formula & symmetry & system & method & volume [Å³ per atom] & lab value \\
\hline
Zn$_{8}$Al$_{7}$SbAs$_{8}$S$_{8}$ & #160 & - & r²SCAN & 21.8 & - \\
AgTa$_{3}$O$_{8}$ & #72 & - & r²SCAN & 11.1 & - \\
RbSr3Cu11AuO16 & Cm & - & HSE06 & 14.4 & - \\
Zr$_{5}$ZnGe$_{3}$ & #193 & - & LDA & 17.9 & - \\
NdPaO4 & P4/mmm & - & r²SCAN & 13.7 & - \\
ordered Ge$_{0.75}$Si$_{0.25}$O$_{2}$ & #12 & - & r²SCAN & 8.9 & - \\
eta2-CuAl & - & - & r²SCAN & 13.7 & volume 14.03 Å³/atom (diffraction) \\
cesium hexafluorotantalate(V) (CsTaF$_{6}$) & #166 & - & r²SCAN & 19.2 & - \\
KCo$_{5}$O$_{8}$ & #11 & no spin & r2SCAN+U & 10.5 & - \\
Bi$_{6}$Hf$_{9}$Te$_{16}$ & #143 & - & r2SCAN+rVV10 & 32.4 & - \\
Ca$_{3}$NiP$_{2}$ & #62 & - & r²SCAN & 21.4 & - \\
Mn$_{3}$O$_{2}$(TeO$_{3}$)$_{2}$ & #12 & - & r2SCAN+U+rVV10 & 14.3 & - \\
Sr$_{2}$Pt & #62 & - & r²SCAN & 38.5 & - \\
KSc$_{17}$Se$_{25}$ & #1 & - & r²SCAN & 26.3 & - \\
NpZr$_{2}$C$_{2}$N & #129 & - & GGA-PBEsol & 13.1 & - \\
Pt3In5 & I4/m & - & r²SCAN & 20.8 & - \\
FeCo$_{3}$B$_{2}$ & #42 & - & r²SCAN & 8.7 & - \\
Rh3SnBi2 & P6/mmm & - & r2SCAN+rVV10 & 20.6 & - \\
MgCuP & #62 & - & r2SCAN+rVV10 & 14.5 & - \\
AuAlO$_{2}$ & #166 & - & r²SCAN & 11.1 & - \\
Al3Si2C2N3 & R3m & - & HSEsol & 10.2 & - \\
Li2PdSn & F-43m & - & r²SCAN & 15.9 & - \\
ZrCu$_{2}$As$_{2}$ & #62 & - & r2SCAN+rVV10 & 16.5 & - \\
Au$_{2}$Hf$_{3}$Zr$_{4}$N$_{6}$ & #107 & - & r²SCAN & 14.2 & - \\
Mg$_{2}$RhCuSb$_{2}$ & #122 & - & r2SCAN+rVV10 & 19.6 & - \\
Ir$_{3}$S$_{8}$ & #148 & - & r²SCAN & 16.7 & - \\
VNiPt2 & P4/mmm & - & r²SCAN & 13.6 & - \\
Cs$_{5}$Th$_{4}$Ir$_{12}$Si$_{8}$B$_{4}$ & #65 & - & r2SCAN+rVV10 & 26.3 & - \\
LiMn$_{3}$Sb$_{2}$ & #129 & - & r²SCAN & 19.8 & - \\
NaZnF3 & Pnma & - & HSE06 & 11.9 & volume 11.72 Å³/atom (293 K, diffraction) \\
GaAs3O9 & P21/c & - & r²SCAN & 14.8 & - \\
CoReN$_{2}$ & #25 & - & r²SCAN & 10.7 & - \\